Calculated properties

| Crystal | Symmetry | Case | Functional | Remark | Result | experiment |
|---|---|---|---|---|---|---|
| xenon | P63/mmc, hexagonal | - | rVV10 | - | bulk modulus B0 6 GPa | bulk modulus = 4.3 GPa (hcp, high-pressure phase) |
| Pb6SSe3Te2 | P3m1, trigonal | - | PET-OMAD-S (machine-learned potential) | - | bulk modulus B0 47 GPa | - |
| niobium arsenide | I41md, tetragonal | - | PET-OMat-S (machine-learned potential) | - | cell volume per atom 17.9 Å³/atom | volume = 17.39 Å³/atom (diffraction) |
| Cd3STe2 | Imm2, orthorhombic | (001) biaxial strain, ε = -2% | LDA | - | cell volume per atom 29.5 Å³/atom | - |
| In4Al2La3 | C2/m, monoclinic | - | GGA-PBEsol | - | mean first-shell distance at the La site 3.410 Å | - |
| NbAu3SeTe3 | R3m, rhombohedral | - | MACE-MPA-0+D3(BJ) (machine-learned potential) | - | C44 15.90 GPa; Poisson's ratio (Voigt–Reuss–Hill average) 0.300; polycrystalline longitudinal elastic wave velocity vl 2.435 km s⁻¹; speed of sound (shear waves, polycrystal) 1.302 km s⁻¹; Debye temperature from elastic constants 143.7 K | - |
| HfAg2S2Se | C2/m, monoclinic | +2% axial strain in the [010] direction | GGA-PBEsol | - | me* 0.37 m₀ | - |
| nickel pyrovanadate | C2/c, monoclinic | - | WC | not the ground state | net spin moment 0.36 μB/atom | - |